First-principles data

crystal  space group  functional  atomic volume [A^3/atom]  measured
BaPt2  P6/mmm  r2SCAN  25.9  -
BiTh2N2  I4/mmm  r2SCAN+rVV10  23.1  volume 22.62 Å³/atom (diffraction)
Zr2SiSb3  P21/m  PBEsol  21.7  -
SrPdGe2  Cmcm  r2SCAN  21.7  -
ZrTa2Tc3  P4/mmm  r2SCAN  16.4  -
NaTlS2  R-3m  r2SCAN  22.2  -
BaSnF4  P4/nmm  rev-vdW-DF2  17.4  -
Ir2Pt  P-3m1  r2SCAN  14.6  -